Compound & Space group & System & measured & Functional & Remark & Result \\
\hline
ordered Cd$_{0.125}$Zn$_{0.875}$O & Amm2 & at the lattice parameters of MgZn$_7$O$_8$ & - & PBEsol & - & conduction-band effective mass 0.09 mₑ \\
ZnWO$_4$ & P2/c & - & - & HSE06@PBE & - & calculated E$_{gap}$ 4.76 eV \\
Sc$_2$GaN$_3$ & Immm & - & - & PBE & - & unit-cell edge length a 3.143 Å; b-axis lattice constant 4.515 Å; c-axis length 9.324 Å; calculated density 5.061 g cm⁻³; mean distance to the closest neighbouring atom 2.193 Å; shortest Ga nearest-neighbour distance 2.182 Å \\
inverse perovskite Sc$_3$InC & - & - & a = 4.54 Å (powder) & PBEsol & - & unit-cell edge length a 4.506 Å; calculated density 4.750 g cm⁻³; mean distance to the closest neighbouring atom 2.440 Å \\
IrHf$_2$NbO$_8$ & Cmm2 & - & - & PBE & doubtful: it includes the strain energy of another functional's geometry & ΔH$_f$ -2.61 eV per atom \\
SmSbTe & P4/nmm & +1.5% shear strain between [110] and [001] & - & WC & - & density of states within about 0.2 eV of the Fermi energy 2.691 states/eV per atom; electron spin polarization in an energy window around E$_F$ 82.03 %; highest spin moment of any atom 5.455 Bohr magnetons \\
TaHfC2 & P4/mmm & - & - & MACE-MPA-0 (machine-learned potential) & - & c$_{44}$ 211.6 GPa; ν (Hill average) 0.216; speed of sound (longitudinal, polycrystalline) 6.862 km s⁻¹; v$_t$ (polycrystal) 4.132 km s⁻¹; elastic Debye temperature θ$_D$ 597.7 K \\
Ti$_2$Mo$_2$C$_3$Si & P6$_3$/mmc & biaxially strained by -1.6% in the (0001) plane & - & SevenNet-0 (machine-learned potential) & - & strain energy 4.255 meV/atom; average in-plane normal stress (+ tensile, − compressive) -3.587 GPa \\
TaVMoC$_2$ & R3m & - & - & r2SCAN & - & density of states within about 0.2 eV of the Fermi energy 0.625 states/eV per atom \\
Ba$_2$CuWO$_6$ & Fm-3m & strained +3.6% in shear between [110] and [001] & - & PBEsol & - & mean distance to the closest neighbouring atom 2.128 Å; shortest W nearest-neighbour distance 1.932 Å; d$_{max}$ from W to its first coordination shell 1.933 Å \\
rock-salt ZrN & Fm-3m & at 8 GPa & ZrN (Fm-3m) at ambient pressure: volume = 11.99 Å³/atom (diffraction) & CHGNet 0.3.0 (machine-learned potential) & - & volume per atom 11.8 Å³/atom \\
Pb$_2$HgI$_6$ & P3m1 & - & - & rev-vdW-DF2 & - & ΔH$_f$ -0.77 eV per atom \\
ZrMoRu$_2$N$_2$ & P4mm & - & - & MACE-MPA-0 (machine-learned potential) & - & lowest optical phonon frequency at Γ (imaginary shown as negative) -81.84 cm^-1 \\
Ge$_2$N$_2$O & Cmc2$_1$ & - & - & PBE0 & - & calculated E$_{gap}$ 4.70 eV \\
AlN & P6$_3$/mmc & +1.5% strain applied along the [11-20] axis & unstrained AlN (P63mc): volume = 10.43 Å³/atom (diffraction) & MEAM (force field) & - & volume per atom 9.0 Å³/atom \\
ordered Ba$_{0.5}$Ca$_{0.5}$Si$_2$ & P2/m & - & - & PBE & - & shortest Si nearest-neighbour distance 2.395 Å; d$_{max}$ from Si to its first coordination shell 2.480 Å \\
Li$_2$CoCl$_4$ & Cmmm & biaxially strained by -4.5% in the (001) plane & unstrained Li2CoCl4 (Cmmm): saturation moment per atom = 0.34 μB (powder, in a saturating field, 2.5 K, SQUID magnetisation at 70 kOe) & PBEsol & - & magnetic moment per atom 0.43 Bohr magnetons per atom \\
CaNi$_2$B$_2$O$_6$ & I-42m & - & - & PBE+U & - & magnetic moment per atom 0.00 Bohr magnetons per atom \\
CsBaBr$_3$ & Pnma & - & - & MACE-MPA-0 (machine-learned potential) & - & ΔH$_f$ -2.21 eV per atom \\
LaAgSTe & P2$_1$/c & biaxially strained by -0.8% in the (010) plane & - & PBE0@PBE & - & calculated E$_{gap}$ 2.10 eV \\
cubic BaZrO$_3$ & Pm-3m & - & volume = 14.73 Å³/atom (diffraction) & PBE & - & volume per atom 15.1 Å³/atom \\
Cs$_3$LuCl$_3$Br$_3$ & R3m & at a pressure of 1.5 GPa & - & PBE & - & conduction-band effective mass 0.39 mₑ \\
NaZn$_2$Ge$_2$ & I4/mmm & -2% strain applied along the [001] axis & - & PBEsol & - & density of states within about 0.2 eV of the Fermi energy 0.198 states/eV per atom; strain energy 2.928 meV/atom; uniaxial stress σ (positive in tension) -2.357 GPa \\
ordered AlSb$_{0.75}$P$_{0.25}$ & P-43m & - & - & MACE-MPA-0 (machine-learned potential) & without LO-TO splitting & highest-frequency Γ mode without LO–TO splitting 339 cm^-1 \\
ordered Sb$_{2.5}$PAs$_{2.5}$Al & R3m & - & - & r2SCAN & - & density of states within about 0.4 eV of the Fermi energy 0.258 states/eV per atom \\
CdZnSeTe & R3m & - & - & HSE06 & - & calculated E$_{gap}$ 1.68 eV \\
Na$_2$PF & P3 & +0.75% strain applied along the [0001] axis & - & PBEsol & - & volume per atom 18.7 Å³/atom \\
TiSiC2 & P3m1 & +3% biaxial strain in the (0001) plane & - & PBE & doubtful & conduction-band effective mass 0.87 mₑ \\
ordered In$_{0.5}$Ga$_{0.5}$S & - & 2D sheet & - & PET-MAD-S 1.6+D3(BJ) (machine-learned potential) & - & lowest optical phonon frequency at Γ (imaginary shown as negative) 53.40 cm^-1 \\
Mn$_3$Fe$_3$GaGe & P4mm & biaxially strained by +2.25% in the (001) plane & - & MACE-MPA-0 (machine-learned potential) & - & strain energy 2.668 meV/atom; average in-plane normal stress (+ tensile, − compressive) 1.330 GPa \\
InLiH$_2$F$_2$ & R3m & - & - & mBJ & - & conduction-band effective mass 0.76 mₑ \\
La$_2$YAl$_3$O$_9$ & P-3m1 & - & - & r2SCAN+rVV10 & doubtful: it includes the strain energy of another functional's geometry & ΔH$_f$ -3.72 eV per atom \\